Calculated properties

[revTPSS] L12 PtCu3, external pressure of 7.5 GPa: cell volume per atom = 11.9 Å³/atom
[PBE+D3] RbAu3O2 (space group P-3m1): harmonic mean of the directional hole effective masses = 0.612 m_e
[GW (G₀W₀@PBE)] ordered SnS0.5Se0.5 (space group #31), external pressure of 4 GPa: theoretical band gap = 0.74 eV
[PBEsol] AuAgSn3 (space group C2): smallest first-neighbour distance of silver = 2.785 Å, longest Ag–X distance (X = first-shell neighbor) = 3.145 Å
[PBE] BaCaTi2O6 (space group #123), -0.75% (001) biaxial strain: harmonic mean of the directional hole effective masses = 1.163 m_e
[PBEsol] NbVO4 (space group #65), +1.5% (001) biaxial strain (remark: not the ground state): theoretical band gap = 0.00 eV
[PBEsol] beta-Ti3Au (space group #223): lowest q = 0 optical phonon frequency ν_opt (minus sign if imaginary) = 107.5 cm^-1
[PBE+D3(BJ)] TaMoS4 (space group #187), +2.4% (0001) biaxial strain: lattice constant a = 3.302 Å, unit cell dimension c = 11.94 Å, crystal density = 5.968 g/cm^3, mean nearest-neighbor separation = 2.451 Å, smallest first-neighbour distance of tantalum = 2.467 Å, longest Ta–X distance (X = first-shell neighbor) = 2.467 Å
[PBE] HfWV2Si4 (space group Pm): ΔEf = -0.35 eV/atom
[PBE] delta-Pd2Al3 (space group #164): DOS near EF (about ±0.2 eV) = 0.246 states/eV per atom
[HSE06@PBE] WMoSeTe3 (space group #156): theoretical minimum direct band gap = 1.274 eV
[LDA] nickeline (NiAs), +0.75% strain applied along the [11-20] axis (remark: doubtful): average electron speed at the Fermi level = 5.322 10⁵ m/s
[PBEsol] CsLaMoO5 (space group P4/nmm): lowest q = 0 optical phonon frequency ν_opt (minus sign if imaginary) = 34.49 cm^-1, ⟨ε∞⟩ = 3.596, directionally averaged long-wavelength refractive index = 1.896, extraordinary minus ordinary refractive index = -0.120
[PBEsol0] WMoS3Se (space group #156): theoretical band gap = 1.83 eV
[RPBE] alpha-quartz SiO2 (space group P3121): theoretical minimum direct band gap = 6.370 eV; vs experiment: SiO2 (P42/mnm): optical gap = 8.75 eV (single crystal, 290 K, optical absorption threshold)
[PBE+D3(BJ)] ZrS2 (space group #164): cell volume per atom = 21.8 Å³/atom
[r2SCAN] PtCo2NiSi4 (space group Pm): DOS near EF (about ±0.2 eV) = 0.215 states/eV per atom
[PBE] beta-Mg3As2, -1% (10-10) biaxial strain (remark: doubtful: the k-points may have missed a band edge, or a crossing of bands): electron effective mass = 0.32 m_e
[PBE] CSi7 (space group #25): crystal density = 2.474 g/cm^3, mean nearest-neighbor separation = 2.145 Å, lattice constant a = 3.650 Å, lattice constant b = 7.388 Å, unit cell dimension c = 5.192 Å, ⟨d⟩ from the C site to its 4 NNs = 2.011 Å
[AM05] La2YAlO6 (space group #187), at the lattice parameters of La2ScAlO6: theoretical minimum direct band gap = 3.786 eV
[r2SCAN] ReMoO6 (space group P4/nmm), -1.5% biaxial strain in the (001) plane (remark: doubtful): elastic strain energy = 9.560 meV atom⁻¹
[r2SCAN] Hf2CoCu (space group #123): ΔEf = -0.18 eV/atom
[PBEsol] GeMgO2 (space group P21/m): ⟨d⟩ from the Ge site to its 4 NNs = 2.030 Å
[PBEsol] Li2MnTa3O8 (space group #160), +1% strain applied along the [0001] axis: cell volume per atom = 11.4 Å³/atom